According to LDA (VWN), a sheet of 2H-TaS2 (1 layer) has a near-Fermi-level density of states (DOS, window half-width ≈ 0.2 eV) of 0.753 states/eV per atom.

According to PBEsol, L12 GaFe3 has a near-Fermi-level density of states (DOS, window half-width ≈ 0.2 eV) of 0.528 states/eV per atom, a mean Fermi speed of 2.649 10⁵ m/s, a DOS spin polarization near EF of -5.42 % and a maximum site-projected spin moment of 2.320 μ_B. In the lab, GaFe3 (Fm-3m) shows an ordered moment of 2.5 μB (for Fe).

According to r2SCAN, a (0001) film of Ti (about 9 Å thick, with Ag for the outermost Ti) has a near-Fermi-level density of states (DOS, window half-width ≈ 0.2 eV) of 0.957 states/eV per atom.

At the r2SCAN level, the NaCl-type LaAs(110) surface (11.0 Å film) shows a near-Fermi-level density of states (DOS, window half-width ≈ 0.2 eV) of 0.253 states/eV per atom.

At the PBEsol level, the trigonal WTaC(11-20) surface (space group P3m1) (6.1 Å film) shows a near-Fermi-level density of states (DOS, window half-width ≈ 0.2 eV) of 0.726 states/eV per atom.

According to WC, a (110) film of AlGaAu (about 11 Å thick, with In for the outermost Al) has a near-Fermi-level density of states (DOS, window half-width ≈ 0.2 eV) of 0.329 states/eV per atom.

According to PBE, the cubic Mo(110) surface (space group Im-3m) (17.9 Å film) has a near-Fermi-level density of states (DOS, window half-width ≈ 0.2 eV) of 0.788 states/eV per atom.

According to PBE, the trigonal BiNiPdSb(11-20) surface (space group P3m1) (4.1 Å film) has a near-Fermi-level density of states (DOS, window half-width ≈ 0.2 eV) of 0.572 states/eV per atom.

At the LDA level, a (100) film of PtGe2 (about 12 Å thick, with Cu for the outermost Ge) shows a near-Fermi-level density of states (DOS, window half-width ≈ 0.2 eV) of 0.473 states/eV per atom.

According to PBE, the bcc In(111) surface (8.6 Å film) (remark: doubtful) has a near-Fermi-level density of states (DOS, window half-width ≈ 0.2 eV) of 0.380 states/eV per atom.

According to PBEsol, a (010) film of SnGa3 (about 8 Å thick (on the ordered crystal's own axes), with Ge for the outermost Sn) (remark: doubtful) has a near-Fermi-level density of states (DOS, window half-width ≈ 0.2 eV) of 0.259 states/eV per atom.

According to PBEsol, the trigonal Al6Cu2AgCo(11-20) surface (space group P3m1) (4.1 Å film) (remark: doubtful) has a near-Fermi-level density of states (DOS, window half-width ≈ 0.2 eV) of 0.552 states/eV per atom.

At the PBE level, the rhombohedral PdNi(11-20) surface (space group R-3m) (6.7 Å film) shows a near-Fermi-level density of states (DOS, window half-width ≈ 0.2 eV) of 1.639 states/eV per atom, a DOS spin polarization near EF of -77.81 % and a maximum site-projected spin moment of 0.877 μ_B.

According to PBE, the (001) surface of Hf2Ta3 (space group C2/m) (8.7 Å film) has a near-Fermi-level density of states (DOS, window half-width ≈ 0.2 eV) of 1.190 states/eV per atom.

At the PBE level, the orthorhombic MoW3Si8(010) surface (space group Immm) (3.9 Å film) shows a near-Fermi-level density of states (DOS, window half-width ≈ 0.2 eV) of 1.123 states/eV per atom.

According to LDA, a (001) film of ZrC (about 9 Å thick) has a near-Fermi-level density of states (DOS, window half-width ≈ 0.2 eV) of 0.163 states/eV per atom.

At the r2SCAN level, the (11-20) surface of TlBi2 (space group P6/mmm) (8.6 Å film) (remark: doubtful) shows a near-Fermi-level density of states (DOS, window half-width ≈ 0.2 eV) of 0.465 states/eV per atom.

At the PBEsol level, the monoclinic NiCoGeSi(001) surface (space group P21/m) (17.5 Å film) shows a near-Fermi-level density of states (DOS, window half-width ≈ 0.2 eV) of 0.442 states/eV per atom.

According to PBEsol, L12 Fe3Ge has a near-Fermi-level density of states (DOS, window half-width ≈ 0.2 eV) of 0.750 states/eV per atom, a mean Fermi speed of 2.438 10⁵ m/s, a DOS spin polarization near EF of -62.51 % and a maximum site-projected spin moment of 2.100 μ_B. When it is measured, the ordered moment is 2.2 μB (for Fe, by magnetisation measurements).

According to PBEsol, a (001) film of Pb (about 7 Å thick, with Sb for the outermost Pb) has a near-Fermi-level density of states (DOS, window half-width ≈ 0.2 eV) of 0.718 states/eV per atom.

According to PBE, the (10-11) surface of NbCo6Ge6 (space group P6/mmm) (7.5 Å film) has a near-Fermi-level density of states (DOS, window half-width ≈ 0.2 eV) of 0.768 states/eV per atom.

According to LDA (VWN), a (110) film of CdSr (about 11 Å thick, with La for the outermost Sr) has a near-Fermi-level density of states (DOS, window half-width ≈ 0.2 eV) of 0.881 states/eV per atom.

At the PBE level, hexagonal MoHfN2 (space group P-6m2) shows a near-Fermi-level density of states (DOS, window half-width ≈ 0.2 eV) of 0.425 states/eV per atom and a mean Fermi speed of 4.788 10⁵ m/s.

At the PBEsol level, Cu3Au-type Ni3Mn shows a near-Fermi-level density of states (DOS, window half-width ≈ 0.2 eV) of 1.073 states/eV per atom, a mean Fermi speed of 2.517 10⁵ m/s, a DOS spin polarization near EF of 8.79 % and a maximum site-projected spin moment of 3.002 μ_B. Experimentally, it has an ordered moment of 3.15 μB (for Mn, atomically ordered alloy, approximate value).